Simulation summary

| formula | symmetry | case | functional | remark | result | experiment |
|---|---|---|---|---|---|---|
| Ba2Ag5LaSe5S | No. 8 | +0.5% biaxial strain in the (010) plane | r2SCAN | without LO-TO splitting | highest zone-center phonon frequency 224 cm-1 | - |
| Al4As3Sb | No. 25 | - | PBEsol | - | formation energy -0.33 eV/atom | - |
| Hg3ZnSe2Te2 | No. 160 | - | r2SCAN+SOC | - | calculated band gap 0.00 eV | - |
| NbCdI4 | No. 12 | - | optB88-vdW | - | density of states within about 0.2 eV of the Fermi level 0.758 states/eV per atom | - |
| SnGe5Si2 | No. 25 | - | LDA | doubtful: it includes the strain energy of another functional's geometry | formation energy 0.05 eV/atom | - |
| KAgSe | No. 129 | - | HSE06 | - | lattice constant a 4.544 Å; lattice constant c 7.694 Å; density 4.724 g/cm³; mean distance to the nearest neighbour 2.990 Å; shortest distance from Se to its first shell of neighbours 2.809 Å; longest distance from Se to its first shell of neighbours 2.809 Å | a = 4.52, c = 7.59 Å (PbFCl type, X-ray diffraction), density = 4.84 g/cm³ (PbFCl type, X-ray density, X-ray diffraction) |
| Ga2MoWO8F2 | No. 115 | -1.6% uniaxial strain along [100] | PBEsol | - | energy relative to the unstrained cell 1.907 meV/atom; uniaxial stress, positive in tension -2.877 GPa | - |
| NbPt2 | No. 71 | +1.6% biaxial strain in the (001) plane, other dimensions held | HSE06 | without LO-TO splitting | highest zone-center phonon frequency 180 cm-1 | - |
| Rb2I2BrCl | No. 8 | +1.12% shear strain between [001] and [010] | HSE06 | - | calculated band gap 2.96 eV | - |
| Cd4HgS4Te | No. 44 | +2% biaxial strain in the (001) plane, other dimensions held | r2SCAN | without LO-TO splitting | highest zone-center phonon frequency 257 cm-1 | - |
| PbMgSeTe | No. 160 | - | PBEsol | doubtful | mean electronic relative permittivity 13.21; mean lattice thermal conductivity at 300 K 1.389 W/(m K); lattice thermal conductivity across the c axis at 300 K 1.275 W/(m K); lattice thermal conductivity along the c axis at 300 K 1.617 W/(m K); mean lattice thermal conductivity at 300 K with a single isotope of each element 1.395 W/(m K); long-wavelength refractive index (mean over directions) 3.634 | - |
| TaMo5 | No. 10 | - | PBEsol | - | density of states within about 0.4 eV of the Fermi level 0.528 states/eV per atom; highest zone-centre vibration of the computed cell 270.2 cm⁻¹ | - |
| Cr2Mn3Al | P4/mmm | -1.5% biaxial strain in the (001) plane | revTPSS | - | volume 10.8 Å³/atom | - |
| HgZn3S3Se | No. 156 | - | optB88-vdW+U | - | volume 21.8 Å³/atom | - |
| MgCdPd3Si | R3m | +1.6% uniaxial strain along [1-100] | vdW-DF3-opt2 | - | volume 16.4 Å³/atom | - |
| MgYNO | No. 123 | - | LDA | - | elastic constant C33 387.3 GPa; elastic constant C44 124.6 GPa; Poisson's ratio (Hill average) 0.208; longitudinal speed of sound in a polycrystal 8.232 km/s; transverse speed of sound in a polycrystal 5.001 km/s; elastic Debye temperature 715.8 K | - |
| BeZnSn2As4 | No. 121 | - | HSE06 | - | calculated band gap 0.80 eV | - |
| LiMnO2 | No. 13 | - | MACE-MPA-0 (machine-learned potential) | - | volume 9.8 Å³/atom | LiMnO2 (Pmmn): volume = 9.17 Å³/atom (diffraction) |
| BaRhSbO6 | P312 | - | LDA | - | volume 14.8 Å³/atom | - |
| PtHg2Zn3 | No. 123 | - | PET-MAD-S 1.6 (machine-learned potential) | - | formation energy -0.09 eV/atom | - |
| RbZnGaBr6 | P312 | - | PET-OMAD-S (machine-learned potential) | - | lowest optical phonon at the zone centre (negative if imaginary) 45.36 cm⁻¹ | - |
| AgCu2PSe4 | I-42m | - | HLE17 | - | hole mass (harmonic mean over directions) 0.343 m_e | - |
| NaCdSb | No. 129 | - | PBEsol | - | volume 26.8 Å³/atom | - |
| Mg3Ga3Si2TaO14 | No. 150 | - | r2SCAN | - | lowest optical phonon at the zone centre (negative if imaginary) -153.8 cm⁻¹; mean electronic relative permittivity 3.317; long-wavelength refractive index (mean over directions) 1.821; birefringence (extraordinary less ordinary index) 0.078 | - |